Calculated properties

compound  space group  method  mean atomic volume [Å^3/atom]  measured
Al<sub>3</sub>Cd<sub>2</sub>La  P6/mmm, No. 191  r²SCAN  21.8  -
Pt<sub>3</sub>Ca<sub>2</sub>Si<sub>5</sub>  Ibam, No. 72  r²SCAN  17.2  -
AuRh<sub>5</sub>Mg<sub>6</sub>  Cmmm, No. 65  r²SCAN  15.1  -
Sn<sub>3</sub>BaS<sub>4</sub>  Pm, No. 6  r²SCAN  27.1  -
Hg<sub>2</sub>AgBS<sub>4</sub>  Pmn2<sub>1</sub>, No. 31  r2SCAN+rVV10  20.5  -
BiIn<sub>5</sub>Ca<sub>2</sub>  P4/mmm, No. 123  r²SCAN  26.8  -
PdGd<sub>2</sub>As<sub>2</sub>  P6<sub>3</sub>/mmc, No. 194  r²SCAN  22.6  -
SrSi<sub>2</sub>  P6/mmm, No. 191  r²SCAN  22.8  SrSi2 (P4332): volume = 23.04 Å³/atom (diffraction)
Dy2Hg3  P21/m  r²SCAN  24.5  -
MnMgLa<sub>2</sub>O<sub>6</sub>  R-3, No. 148  r²SCAN  11.6  -
anorpiment (As<sub>2</sub>S<sub>3</sub>)  -  r2SCAN+rVV10  24.7  volume = 24.42 Å³/atom (diffraction)
PbO<sub>2</sub>  Pnma, No. 62  r²SCAN  13.3  PbO2 (P42/mnm): volume = 13.87 Å³/atom (diffraction)